Simulation summary

AlAs<sub>5</sub>In<sub>5</sub>P [Pm, No. 6]
functional: PET-MAD-S 1.6 (machine-learned potential)
longitudinal sound speed in the polycrystalline material: 4.303 km s⁻¹
isotropic aggregate V<sub>S</sub>: 2.309 km s⁻¹
Debye temperature from elastic wave velocities: 256.1 K

GeMgN<sub>2</sub> [R-3m, No. 166], Sb<sub>Mg</sub> center, on 1 of 7 sublattice sites
functional: DFT (r2SCAN)
lattice parameter along the a axis: 3.026 angstrom
cell parameter along the c axis: 15.12 angstrom
mean dopant–neighbour distance over the 6 closest atoms: 2.294 angstrom
relative change in volume per atom: 6.293 %

layered CoLiO2 [R-3m, no. 166], Pb incorporated on the Co sublattice (PbCo), biaxial ε_∥ = +2% on (0001), doping level 1/13
functional: DFT-PBE
substitution energy E<sub>sub</sub>: 3.07 eV

ordered PbSn<sub>2</sub>Se<sub>1.5</sub>Te<sub>1.5</sub> [P2/m, No. 10], Au<sub>Sn</sub> center (site 2 of 2), on 1 of 8 sublattice sites
functional: DFT (r2SCAN)
remark: doubtful: the cells may differ in a second way, such as a distortion that only some of them made, so their differences needn't come from the stated change
lattice parameter along the a axis: 7.602 angstrom
b: 4.377 angstrom
cell parameter along the c axis: 10.94 angstrom
mean dopant–neighbour distance over the 6 closest atoms: 3.048 angstrom
relative change in volume per atom: -0.637 %

Na<sub>6</sub>O<sub>5</sub>S [P3, No. 143]
functional: DFT-PBEsol
Voigt–Reuss–Hill shear modulus: 14.30 GPa
Young's modulus (Voigt–Reuss–Hill average): 38.68 GPa
highest zone-center phonon frequency of the computed cell: 859.9 1/cm
NaO–NaS mixing energy (P-62m endmembers as reference): 3.063 meV per atom
Poisson's ratio (Voigt–Reuss–Hill average): 0.352
longitudinal sound speed in the polycrystalline material: 5.022 km s⁻¹

AlAs<sub>2</sub>In<sub>2</sub>P(010) surface [Cm, No. 8], 6.2 Å thin film
functional: PBE+D3(BJ)
E<sub>vac</sub> − E<sub>CBM</sub>: 4.70 eV

CaO<sub>4</sub>S(110) surface [F-43m, No. 216], 6.0 Å thin film
functional: DFT (r2SCAN)
calculated smallest direct gap: 5.935 eV

As<sub>2</sub>CaCoFe(100) surface [I-4m2, No. 119], 5.8 Å thin film
functional: PW91
remark: doubtful: it includes the strain energy of another functional's geometry
γ<sub>surf</sub>: 1.36 J/m^2

alpha-quartz GeO2 [P3121]
functional: HSE06@PBE
calculated smallest direct gap: 5.358 eV
measured: band gap = 6.6 eV (hexagonal, quartz type)

ordered PtGe<sub>0.5</sub>Si<sub>0.5</sub>(010) surface [P2<sub>1</sub>/m, No. 11], 7.3 Å thin film
functional: MACE-MPA-0 (machine-learned potential)
γ<sub>surf</sub>: 1.21 J/m^2

GeIrRuSi [P4mm, No. 99]
functional: DFT (r2SCAN)
electronic density of states near the Fermi level (within about 0.2 eV): 0.416 states/eV per atom

w-BN [P6<sub>3</sub>mc, No. 186]
functional: DFT-PBEsol
average volume per atom: 5.9 Å3/atom
measured: BN (F-43m): volume = 5.91 Å³/atom (diffraction)

Al<sub>3</sub>Pt<sub>2</sub>(10-10) surface [P-3m1, No. 164], 10.9 Å thin film
functional: PET-OMAD-S (machine-learned potential)
γ<sub>surf</sub>: 2.05 J/m^2

Ga3AsSb2 [I-4m2], (100) surface, 8.4 Å film
functional: AM05
E<sub>vac</sub> − E<sub>CBM</sub>: 3.82 eV

ordered Ta<sub>0.5</sub>Nb<sub>0.5</sub>N [P-6m2, No. 187]
functional: PET-OMAD-S (machine-learned potential)
frequency of the lowest Γ-point optical mode (negative values denote imaginary frequencies): 162.4 1/cm

As<sub>2</sub>BeGe(11-20) surface [R3m, No. 160], 3.8 Å thin film
functional: DFT (LDA)
E<sub>vac</sub> − E<sub>CBM</sub>: 4.58 eV

SnGeO4 [Cmmm], (100) surface, 9.7 Å film
functional: RPBE
E<sub>vac</sub> − E<sub>CBM</sub>: 6.87 eV

monoclinic CoGe(110) surface, 10.6 Å thin film
functional: DFT (r2SCAN)
calculated bandgap energy: 0.00 eV
measured: bulk CoGe (P213): band gap = 0 eV (metallic, no gap)

ordered Ba<sub>0.5</sub>Sr<sub>0.5</sub>Hf<sub>0.75</sub>Zr<sub>0.25</sub>O<sub>3</sub> [P-1, No. 2]
functional: DFT (r2SCAN)
electron band mass: 0.57 m_e

As<sub>2</sub>GaIn<sub>2</sub>Sb(11-20) surface [P3m1, No. 156], 4.3 Å thin film
functional: PW91
calculated smallest direct gap: 1.673 eV

CGe<sub>4</sub>Si<sub>2</sub>Sn<sub>3</sub> [Cm, No. 8]
functional: DFT-PBEsol
remark: doubtful: it includes the strain energy of another functional's geometry
Sn<sub>3</sub>Ge<sub>4</sub>Si<sub>3</sub>–Sn<sub>3</sub>Ge<sub>4</sub>C<sub>3</sub> mixing energy (Cm endmembers as reference): 15.13 meV per atom

wurtzite AlN [P6<sub>3</sub>mc, No. 186]
functional: PET-OMAD-S (machine-learned potential)
ΔH<sub>f</sub>: -1.49 eV/atom
measured: formation enthalpy = -318 kJ/mol (hexagonal, 298.15 K)

ordered Mg<sub>0.75</sub>Zn<sub>0.25</sub>Te [P-43m, No. 215]
functional: PET-OMat-S (machine-learned potential)
MgTe–ZnTe mixing energy (F-43m endmembers as reference): 10.59 meV per atom

CaF<sub>2</sub> [Fm-3m, No. 225], Cl<sub>F</sub> center, on 1 of 16 sublattice sites
functional: SevenNet-l3i5 (machine-learned potential)
substitution energy E<sub>sub</sub>: 3.56 eV

Al<sub>2</sub>Ni(010) surface [P2<sub>1</sub>/m, No. 11], 4.2 Å thin film
functional: optB88-vdW
calculated bandgap energy: 0.00 eV

ordered In<sub>0.5</sub>Ga<sub>0.5</sub>Se [R3m, No. 160]
functional: PBE+D3
electron band mass: 0.07 m_e

ordered In<sub>0.25</sub>Ga<sub>0.75</sub>Se, Zn<sub>In</sub> center in a sheet, on 1 of 4 sublattice sites
functional: PET-OMat-S (machine-learned potential)
substitution energy E<sub>sub</sub>: 0.21 eV

SSe<sub>5</sub>Sn<sub>3</sub> [R3, No. 146], isolated sheet, 2 monolayers
functional: revPBE+D3(BJ)
remark: doubtful
valence band maximum below the vacuum level: 6.00 eV

WSSe [Pm], sheet, 1 layer
functional: optB88-vdW
remark: doubtful
E<sub>vac</sub> − E<sub>CBM</sub>: 3.42 eV

ordered Ga<sub>0.2</sub>Al<sub>0.8</sub>Sb [R3m, No. 160]
functional: MACE-MPA-0 (machine-learned potential)
frequency of the lowest Γ-point optical mode (negative values denote imaginary frequencies): 35.53 1/cm

Hf<sub>2</sub>N<sub>3</sub>Zr<sub>2</sub>(11-20) surface [R3m, No. 160], 8.0 Å thin film
functional: PET-MAD-S 1.6 (machine-learned potential)
γ<sub>surf</sub>: 2.40 J/m^2

IrMgMn<sub>2</sub>(100) surface [Ama2, No. 40], 6.7 Å thin film
functional: DFT-PBE
remark: not the ground state
work function φ: 4.17 eV